First-principles data

Crystal	Space group	Case	Functional	Remark	Result	observed
α-VNaO<sub>3</sub>(001) surface	No. 15	d<sub>slab</sub> = 5.6 Å	DFT (PBE)	-	ionization potential 7.3 eV	-
TiHf<sub>2</sub>CN<sub>2</sub>	No. 156	Se-for-C substitution, site fraction 1/4	DFT (PBE)	-	near-Fermi-level density of states (DOS, window half-width ≈ 0.4 eV) 0.298 states/eV per atom	-
CdI2-type MgI<sub>2</sub>	No. 164	-	PET-OMAD-S+D3(BJ) (machine-learned potential)	-	G<sub>H</sub> 12.61 GPa; VRH Young's modulus 31.73 GPa; C<sub>11</sub> 51.14 GPa; C<sub>12</sub> 15.09 GPa; C<sub>13</sub> 10.22 GPa; C<sub>33</sub> 30.74 GPa	-
PdNiSi<sub>4</sub> (palladium nickel silicide)	No. 166	(11-20) face, d<sub>slab</sub> = 7.9 Å	r2SCAN meta-GGA	-	near-Fermi-level density of states (DOS, window half-width ≈ 0.2 eV) 0.271 states/eV per atom	-
Ni<sub>16</sub>Ta<sub>6</sub>Si<sub>7</sub> G phase	-	Ge-for-Si substitution (site 1 of 2), site fraction 1/7	PET-OMat-S (machine-learned potential)	-	substitutional energy 1.1 eV	-
YGe<sub>2</sub>NbO<sub>8</sub>	No. 82	Si-for-Ge substitution (site 1 of 2), site fraction 1/4	PET-OMat-S (machine-learned potential)	-	substitutional energy -2.8 eV	-
ordered Mg<sub>0.5</sub>Cd<sub>0.25</sub>Zn<sub>0.25</sub>O	No. 160	-	MACE-MPA-0+D3(BJ) (machine-learned potential)	-	C<sub>44</sub> 68.19 GPa	-
ordered MoSe<sub>0.75</sub>Te<sub>1.25</sub>	No. 6	-	r2SCAN+rVV10	-	near-Fermi-level density of states (DOS, window half-width ≈ 0.4 eV) 0.286 states/eV per atom	-
δ-GaSe	-	-	HSE06@PBE	-	theoretical direct band gap 1.688 eV	GaSe (P63mc): band gap = 3.5 eV (film, 1 layer, 77 K, scanning tunnelling spectroscopy)
CdSbSe3	-	neutral Sb vacancy in a sheet, 30-atom cell, from the pure elements	SCAN	doubtful: it includes the strain energy of another functional's geometry	ΔE<sub>f</sub> 2.0 eV	-
TiP (titanium phosphide)	No. 194	(11-20) face, d<sub>slab</sub> = 3.5 Å	DFT-LDA	-	work function φ 5.3 eV	-
PbGe<sub>3</sub>Se<sub>4</sub>	No. 139	-	DFT-LDA	-	frequency of the highest optical mode at Γ in the computed cell 158.6 cm⁻¹	-
GeP	-	Si-for-Ge substitution (site 3 of 3) in a sheet, site fraction 1/18	PET-OMat-S (machine-learned potential)	-	substitutional energy -0.3 eV	-
MgSn<sub>3</sub>O<sub>4</sub> (magnesium tin oxide)	No. 107	nanosheet, 2 monolayers	r2SCAN+D3(BJ)	-	mean distance to the closest neighbouring atom 2.068 Å; geometric thickness (center to center of the outermost atoms) 6.942 Å; average spacing between adjacent layers 4.650 Å	-
CsCl-type RbI(110) surface	No. 221	d<sub>slab</sub> = 18.5 Å	PBE+D4	-	ionization potential 4.9 eV	RbI (Fm-3m): ionisation energy = 7.12 eV (photoelectric threshold)
ordered In<sub>0.375</sub>Ga<sub>0.25</sub>Al<sub>0.375</sub>N	No. 156	Si-for-Ga substitution (site 2 of 2), site fraction 1/6	optB86b-vdW	doubtful: it includes the strain energy of another functional's geometry	substitutional energy -0.4 eV	-
ordered Sc<sub>0.8</sub>Ga<sub>0.2</sub>N	No. 166	Al-for-Ga substitution, site fraction 1/4	MACE-MPA-0 (machine-learned potential)	-	substitutional energy -2.1 eV	-
ordered PbS<sub>0.5</sub>Se<sub>0.5</sub>	No. 99	-	DFT (PBE)	-	theoretical direct band gap 0.415 eV	PbS0.5Se0.5 (alloy, Fm-3m): band gap = 0.33 eV (300 K)
HfSiO<sub>4</sub>(010) surface	No. 65	d<sub>slab</sub> = 9.8 Å	DFT (PBE)	-	ionization potential 6.9 eV	-
MoRuN<sub>2</sub> (molybdenum ruthenium nitride)	No. 194	(11-20) face, d<sub>slab</sub> = 4.3 Å	DFT (PBE)	-	near-Fermi-level density of states (DOS, window half-width ≈ 0.2 eV) 0.813 states/eV per atom	-
GaTlPAs(11-20) surface	No. 156	d<sub>slab</sub> = 10.2 Å	DFT (PBE)	-	EA 4.2 eV	-
Sc3In3Y2N8	Pm	-	r2SCAN meta-GGA	-	cell volume per atom 13 A^3/atom	-
PtNiSiGe	P21	(001) surface, 14.1 Å film	r2SCAN meta-GGA	-	surface energy per unit area 1.2 J/m2	-
Fe<sub>3</sub>Co<sub>3</sub>LiSiGe<sub>3</sub>	No. 160	-	WC	-	near-Fermi-level density of states (DOS, window half-width ≈ 0.4 eV) 0.804 states/eV per atom; spin polarization around the Fermi energy -34.39 %; max. atomic spin moment m<sub>s</sub> 1.951 Bohr magnetons	-
RuCoNiGe<sub>6</sub> (ruthenium cobalt nickel germanide)	No. 44	(110) face, d<sub>slab</sub> = 9.8 Å	rev-vdW-DF2	-	work function φ 4.5 eV	-
Ga<sub>3</sub>As<sub>2</sub>Bi	No. 119	-	DFT (PBE)	-	enthalpy of formation -0.2 eV/atom	-
CoNi2Si6	P-3m1	(11-20) surface, 5.6 Å film	DFT (PBEsol)	-	mean distance to the closest neighbouring atom 2.298 Å; geometric slab thickness excluding atomic radii 3.950 Å; minimum interatomic distance 2.274 Å	-
Al<sub>2</sub>InN<sub>2</sub>P(11-20) surface	No. 156	d<sub>slab</sub> = 6.9 Å	r2SCAN meta-GGA	-	surface energy per unit area 0.9 J/m2	-
Ga2Al3	Immm	neutral Al-on-Ga antisite, 35-atom cell	DFT (PBEsol)	-	near-Fermi-level density of states (DOS, window half-width ≈ 0.4 eV) 0.399 states/eV per atom	-
ordered W<sub>0.5</sub>Mo<sub>0.5</sub>O<sub>3</sub>	No. 11	N-for-O substitution (site 6 of 6), 8.33% N substitution	B3LYP	doubtful: the step to a band edge, which was taken from another method's bands, may not hold here	theoretical gap between the highest occupied and lowest unoccupied levels 0.000 eV	-
Si4Ge3C	P-43m	B substituting for Si, 1 in 16	PET-OMat-S (machine-learned potential)	-	substitutional energy 0.7 eV	-
Na<sub>2</sub>CuInP<sub>2</sub> (sodium copper indium phosphide)	No. 115	(001) face, d<sub>slab</sub> = 7.1 Å	DFT (PBE)	-	surface energy per unit area 0.2 J/m2	-